Calculated properties

According to r²SCAN, CaNiO2 [Pmmn] (at 2 GPa) has a theoretical band gap of 1.5 eV.
In the lab, unstrained AgInO2 (3-layer polytype, R-3m) shows a band gap of 2.05 eV (powder, diffuse reflectance). At the r²SCAN level, delafossite AgInO₂ [R3̄m] (-1% isotropic strain within the (112̄0) plane) shows a theoretical band gap of 0.7 eV.
According to HSE, MnCO₃ [P2/c] (collinear up-up-down state) has a theoretical band gap of 4.8 eV.
According to r²SCAN, ScCrW₄ [Cm] (pressurized to 1.5 GPa) has a theoretical band gap of 0.0 eV.
At the DD-r2SCANH level, Na5CuO2Te [P4/mmm] shows a theoretical band gap of 3.7 eV.
According to LDA, YPt₂Si [P6₃/mmc] has a theoretical band gap of 0.0 eV.
According to TPSS, RbLiMoO₄ [P6₃] has a theoretical band gap of 4.5 eV.
At the HISS level, Lu₂Cu₂SrPbS₆ [Amm2] shows a theoretical band gap of 2.9 eV.
At the HSE level, Ca₂CoTeO₆ [P2₁/c] (AFM, alternating (001) planes) shows a theoretical band gap of 3.5 eV.
According to HSE12s, TaCoNiGa [P4̄2m] has a theoretical band gap of 0.0 eV.
According to optB88-vdW, Hf₃Se₂Te₄ [P3̄m1] has a theoretical band gap of 0.0 eV.
According to rSCAN, CN [Pnnm] (pressurized to 16 GPa) (remark: doubtful: the k-points may have missed a band edge, or a crossing of bands) has a theoretical band gap of 4.4 eV.